Computed values

1. Br₂CdCl₂Mn, two-dimensional (2D) nanosheet: WC electron affinity 4.11 eV
2. (112̄0)-oriented AlBiO₃ surface [No. 148], t_film = 10.1 Å: PBE+D3(BJ) electron affinity 3.41 eV
3. HfO₃Sn [No. 148], two-dimensional (2D) nanosheet, thickness 1 layer: HSE06@PBE electron affinity 1.54 eV
4. (101̄0)-oriented 4H-CSi surface, 8.0 Å slab, dangling bonds saturated with H: PBE+D3 electron affinity 2.29 eV
5. (001)-oriented ordered Hf₀.₅Ti₀.₅O₂ surface [No. 13], t_film = 10.1 Å: HSE06 hybrid DFT electron affinity 3.31 eV
6. (110)-oriented cubic CdTe surface [No. 216], t_film = 6.9 Å: DFT (PBEsol) electron affinity 3.73 eV; vs experiment: CdTe (F-43m): electron affinity 4.28 eV
7. gamma-InSe [R3m], sheet, 3 layers: r2SCAN+rVV10 electron affinity 4.59 eV; vs experiment: InSe (layered, R3m): electron affinity 4.45 eV (few layers)
8. KCaCO3F [P-6m2], (11-20) surface, 12.9 Å film: DFT-LDA electron affinity 2.19 eV
9. AlBAs2 [R3m], (11-20) surface, 13.0 Å film: PBEsol+D3(BJ) electron affinity 4.46 eV
10. (010)-oriented ordered In₀.₇₅Ga₀.₂₅Sb surface [No. 8], t_film = 11.6 Å: DFT-LDA electron affinity 4.28 eV
11. (112̄0)-oriented ordered Ge₀.₇₅Si₀.₂₅ surface [No. 160], 7.9 Å slab, dangling bonds saturated with H: r2SCAN meta-GGA electron affinity 3.19 eV
12. (001)-oriented beta-O₃Sb₂ surface, t_film = 5.4 Å: PBEsol+D3(BJ) electron affinity 5.45 eV